First-principles data

r2SCAN meta-GGA predicts that CoRuP2 in P63/mmc has a density of 7.20 g cm⁻³, an energy above the convex hull of competing phases of 169 meV atom⁻¹, an E$_{coh}$ of 4.87 eV/atom and a density of states at the Fermi level of 0.64 per eV per atom.
r2SCAN+rVV10 predicts that YbAl$_{2}$Se$_{4}$ in Cccm has a density of 5.26 g cm⁻³, an energy above the convex hull of competing phases of 12 meV atom⁻¹ and an E$_{coh}$ of 4.29 eV/atom.
In experiments on Sc2O3 (Ia-3), the density is 3.9 g/cm³ and the cohesive energy is 7.03 eV per atom (with the zero-point motion left in, extrapolated to 0 K, from enthalpies of formation and atomisation). r2SCAN+rVV10 predicts that Sc$_{2}$O$_{3}$ in C2/m has a density of 3.84 g cm⁻³, an energy above the convex hull of competing phases of 83 meV atom⁻¹ and an E$_{coh}$ of 7.23 eV/atom.
r2SCAN meta-GGA predicts that Sc$_{5}$O$_{4}$N$_{2}$ in P$\bar{3}$m1 has a density of 4.25 g cm⁻³, an energy above the convex hull of competing phases of 86 meV atom⁻¹, an E$_{coh}$ of 6.82 eV/atom and a density of states at the Fermi level of 0.10 per eV per atom.
r2SCAN+rVV10 predicts that La$_{4}$AlN$_{5}$ in Cmc2$_{1}$ has a density of 6.29 g cm⁻³ and an E$_{coh}$ of 6.02 eV/atom.
r2SCAN meta-GGA gives Ba$_{8}$Y$_{4}$Cu$_{12}$O$_{25}$ in Pmmm a density of 6.20 g cm⁻³, an energy above the convex hull of competing phases of 2 meV atom⁻¹, an E$_{coh}$ of 5.18 eV/atom and a density of states at the Fermi level of 0.19 per eV per atom.
r2SCAN meta-GGA gives CaMgNiH4 in P213 a density of 2.81 g cm⁻³, an energy above the convex hull of competing phases of -26 meV atom⁻¹ and an E$_{coh}$ of 3.02 eV/atom.
r2SCAN+U predicts that LaBiO$_{3}$ in C2/m has a density of 7.23 g cm⁻³ and an energy above the convex hull of competing phases of 45 meV atom⁻¹.
r2SCAN+D4 gives Ta$_{2}$Sb$_{3}$S$_{4}$ in P$\bar{1}$ a density of 6.61 g cm⁻³, an energy above the convex hull of competing phases of 32 meV atom⁻¹ and a density of states at the Fermi level of 0.27 per eV per atom.
r2SCAN meta-GGA gives TaMoO$_{4}$ in I4$_{1}$md a density of 7.95 g cm⁻³, an energy above the convex hull of competing phases of 49 meV atom⁻¹ and an E$_{coh}$ of 6.67 eV/atom.
r2SCAN+rVV10 predicts that SrCaCuH$_{5}$ in Ama2 has a density of 3.26 g cm⁻³, an energy above the convex hull of competing phases of 1 meV atom⁻¹ and an E$_{coh}$ of 3.03 eV/atom.
r2SCAN meta-GGA gives Sc$_{2}$FeCo$_{5}$Si$_{2}$ in P4/mbm a density of 6.32 g cm⁻³, an energy above the convex hull of competing phases of 111 meV atom⁻¹, an E$_{coh}$ of 4.97 eV/atom and a density of states at the Fermi level of 0.29 per eV per atom.